When NaMn3ZnAs3 (R-3m) is calculated with r²SCAN, the E_f is -0.36 eV atom⁻¹.
We ran r2SCAN+rVV10 on VTcI6 (Fdd2) and found that its magnetic energy difference ΔE = E_other − E_FM (lowest-energy other order) is -154 meV per magnetic atom.
When LiLu5S8 (C2/m) is calculated with an optimally tuned hybrid with spin-orbit coupling, the calculated bandgap is 2.76 eV.
When Ca3Zn5Ge (Ima2) is calculated with r²SCAN, the cohesive energy is 2.35 eV atom⁻¹ and the D(E_F) is 0.408 per eV per atom.
We ran r²SCAN on Y2Be2O5 (Cc) and found that its total magnetic moment per atom is 0.00 μB per atom.
We ran GGA-PBE on Eu2RhSi (Amm2) and found that its volume is 24.8 Å3/atom.
When MnPtSi (Pnma) is calculated with GGA-PBE, the maximum atomic magnetic moment μ_max is 3.08 μ_B, the magnetization is 0.83 T, the abs(P(E_F)) is 16 % and the magnetic energy difference ΔE = E_other − E_FM (lowest-energy other order) is 111 meV per magnetic atom. When MnPtSi (Pnma) is measured, the saturation moment per atom is 0.9667 μB (powder, in a saturating field, 1.8 K, SQUID magnetometry).
We ran r²SCAN on Co2Al2Si (P-4c2) and found that its total magnetic moment per atom is 0.00 μB per atom.
We ran r²SCAN on Y2MnCo3 (P63/mmc) and found that its volume is 16.4 Å3/atom.
We ran r²SCAN on Pr4N2Se3 (C2/c) and found that its E_f is -1.98 eV atom⁻¹.
We ran r²SCAN on Mo3S4 (P6_3/m) and found that its calculated bandgap is 0.00 eV. Measurements on Mo3S4 (Mo6PbS8 type, R-3) find a band gap of 0 eV (a metal, no gap).
When Sc6TeO12 (R-3) is calculated with r²SCAN, the E_f is -3.33 eV atom⁻¹.